Simulation summary

formula & space group & functional & calculated band gap [eV] & experiment \\
\hline
NiPd4Pt2 & Cmmm & hybrid DFT (HSE06) & 0.00 & - \\
MoV2NbTe8 & Pmm2 & hybrid DFT (HSE06) & 0.00 & - \\
FeP2O7 & P2_1 & hybrid DFT (HSE06) & 0.58 & - \\
PtTa2Se4S2 & C2/m & hybrid DFT (HSE06) & 0.00 & - \\
SiC2N4 & Pn-3m & GW (G0W0 from r²SCAN) & 6.99 & - \\
Be2CeBa2P4 & C2/m & hybrid DFT (HSE06) & 1.00 & - \\
C6H3OP & Pnma & hybrid DFT (HSE06) & 4.75 & - \\
Sn2Sr3 & P4/mbm & DFT (r2SCAN) & 0.00 & - \\
K2ZrTe3O12 & R-3m & hybrid DFT (HSE06) & 3.57 & - \\
Cs6PbBr8 & R-3 & hybrid DFT (HSE06) & 4.95 & - \\
wurtzite-derived beta-GaCuO2 & - & hybrid DFT (HSE06) & 1.56 & band gap = 1.47 eV (powder, diffuse reflectance absorption edge) \\
Al5Pt2Sr & Immm & DFT (r2SCAN) & 0.00 & - \\